Calculated properties

Crystal; Space group; System; observed; Method; Remark; Result
orthorhombic InAlN₂; Pmc2₁; -; -; r²SCAN+rVV10 with independent particles and HSE06's gap, where absorption reaches 1 per μm; -; absorption onset (α = 1 μm⁻¹) 2.61 eV
orthorhombic Y₂InSn₃; Cmmm; -; -; optB86b-vdW; -; formation enthalpy -0.63 eV/atom
YRu3B2; P6/mmm; -; -; PBEsol; -; "shear modulus 116 GPa; modulus of elasticity in tension 300 GPa"
TiSn4O10; P-1; -; -; Boltzmann equation in r²SCAN; -; "ratio of maximum to minimum directional lattice thermal conductivity at 300 K from the Boltzmann transport equation with the r2SCAN functional 1.33; lattice thermal conductivity along the least conductive direction at 300 K (r2SCAN) 16.6 W/(m K); average relative linewidth ⟨Γ/ω⟩ at 300 K from the r2SCAN phonon Boltzmann equation 1.23 %; isotropic average of the lattice thermal conductivity tensor at 300 K (Boltzmann transport, r2SCAN meta-GGA) 19.31 W/(m K)"
Sc5SbTe4; R-3m; gap: HSE06; -; Meep, on r²SCAN+rVV10; -; "two-pitch best-focus delta of the mask 5.8 nm; contrast for dense lines and spaces on the mask 95.3 %"
tetragonal Cd₅OS₄; I4̄m2; -; -; r²SCAN+rVV10; without LO-TO splitting; maximum zone-center phonon frequency (no LO-TO splitting) 385 cm^-1
orthorhombic LiMnVO₄; Cmcm; -; volume = 11.45 Å³/atom (297 K, diffraction); r²SCAN+U; -; volume 11.3 Å3/atom
hexagonal Sc₃AlN₂; P6₃/mmc; -; -; isotropic Eliashberg theory in r²SCAN; -; superconducting transition temperature from isotropic Eliashberg theory 1.1 K
tetragonal Ti₅In₄Al; P4/mmm; -; -; r2SCAN; -; "√⟨v_F²⟩ 3.11 10⁵ m/s; plasma energy along the a direction 3.28 eV; plasma energy along the b direction 3.28 eV; plasma energy along the c direction 1.60 eV"
trigonal CdZn₃O₄; P3m1; -; -; r²SCAN, harmonic; -; "r2SCAN wavenumber of the lowest Γ-point optical phonon (negative when imaginary) 44 cm^-1; r2SCAN frequency of the highest-lying Γ phonon before the LO-TO correction 579 cm^-1; ω_min at cell-doubling q-points (r2SCAN, negative if imaginary) 24 cm^-1; wavenumber of the largest imaginary mode at the r²SCAN level (written as negative, 0 if absent) 0 cm^-1; maximum phonon frequency (r2SCAN) 581 cm^-1; mean vibrational frequency from the r²SCAN functional 298 cm^-1"
tetragonal La₂SnO; P4/nmm; -; -; r2SCAN; -; "phonon mean free path at which the normalized cumulative κL reaches 0.5 (BTE with r2SCAN, T = 300 K) 29.1 nm; four-phonon contribution to the total scattering rate of heat-carrying phonons at 300 K (BTE, r2SCAN) 13.0 %"
galena (PbS); Fm-3m; -; density = 7.57 g/cm³ (295.55 K, synthetic), cohesive energy = 570 kJ/mol (heats of formation); r2SCAN; -; "theoretical density 7.45 g/cm³; energy above the convex hull of competing phases -367 meV/atom; cohesive energy 3.55 eV/atom"
rhombohedral Cu₃ScS₃; R3̄; -; -; HSE06; -; formation enthalpy -0.97 eV/atom
tetragonal RbSmSe₄; P4/nbm; -; -; r²SCAN+rVV10; 4f moments left out; net magnetization 0.00 μB/atom
orthorhombic CaZrO3; Pnma; -; -; HSE06; -; calculated band gap 5.64 eV
orthorhombic Mn₃Cu₅; Cmmm; double counting: fixed, bands: r2scan, kelvin: 600; -; r²SCAN+DMFT at 600 K with a fixed double counting, paramagnetic, with an assumed rate for phonons; -; "DMFT resistivity at 600 K 120 micro-ohm cm; thermopower at 600 K from DMFT 6.8 μV/K"